DFT results

Task: estimate the r2SCAN result for tetragonal TaAu (P4/nmm) (+2.4% uniaxial strain parallel to [100]).
Answer: lattice constant c 8.418 Å, D$_{calc}$ 17.70 g/cm3, ⟨d$_{NN}$⟩ 2.860 Å, smallest first-neighbour distance of gold 2.860 Å, maximum distance from Au to its first-shell neighbors 2.996 Å and average transverse strain -0.823 %

Task: estimate the r2SCAN result for rhombohedral BaTiO3 (R3m) (+1% biaxial strain in the (10-10) plane).
Answer: lattice constant c 7.052 Å, D$_{calc}$ 5.882 g/cm3, ⟨d$_{NN}$⟩ 2.063 Å, smallest first-neighbour distance of barium 2.783 Å, maximum distance from Ba to its first-shell neighbors 2.990 Å and out-of-plane strain ε$_⊥$ for the (10$\bar{1}$0) orientation -0.639 %
In experiments on unstrained BaTiO3 (R3m), a = 5.655, c = 6.955 Å (diffraction). In experiments on unstrained BaTiO3 (tetragonal, P4mm), the density is 6.02 g/cm³ (calculated from crystal structure).

Task: estimate the PBEsol result for tetragonal BaMn$_2$As$_2$O (P4/mmm) (remark: doubtful).
Answer: lattice constant c 6.504 Å

Q: What does HSE06 give for hexagonal KZnSb (P$\bar{6}$m2) (remark: doubtful: two programs disagree under PBEsol)?
A: The lattice constant c is 5.420 Å.

Q: What does r2SCAN give for tetragonal ordered MgSe$_{0.5}$Te$_{0.5}$ (I$\bar{4}$2d) (biaxially strained by +0.75% in the (100) plane)?
A: The lattice constant c is 12.45 Å, the D$_{calc}$ is 3.549 g/cm3, the ⟨d$_{NN}$⟩ is 2.641 Å, the smallest first-neighbour distance of selenium is 2.592 Å, the maximum distance from Se to its first-shell neighbors is 2.594 Å and the out-of-plane strain ε$_⊥$ for the (100) orientation is -1.025 %.

Q: What does r2SCAN give for chalcopyrite CuInS$_2$ (biaxially strained by -2% in the (100) plane)?
A: The lattice constant c is 10.91 Å, the D$_{calc}$ is 4.813 g/cm3, the ⟨d$_{NN}$⟩ is 2.344 Å, the smallest first-neighbour distance of sulfur is 2.297 Å, the maximum distance from S to its first-shell neighbors is 2.484 Å and the out-of-plane strain ε$_⊥$ for the (100) orientation is 2.658 %.
In experiments on unstrained CuInS2 (chalcopyrite, I-42d), c = 11.141 Å and the density is 4.75 g/cm³.

Task: estimate the r2SCAN result for tetragonal NbCoGa$_2$ (P4/mmm) (-3% uniaxial strain parallel to [100]).
Answer: lattice constant c 6.765 Å, D$_{calc}$ 8.757 g/cm3, ⟨d$_{NN}$⟩ 2.546 Å, smallest first-neighbour distance of niobium 2.807 Å, maximum distance from Nb to its first-shell neighbors 2.909 Å and average transverse strain 0.984 %

Task: estimate the PBEsol result for rhombohedral RuCuBi$_2$O$_6$ (R3) (pressurized to 4 GPa) (remark: not the ground state; doubtful).
Answer: lattice constant c 13.16 Å and maximum distance from Ru to its first-shell neighbors 1.987 Å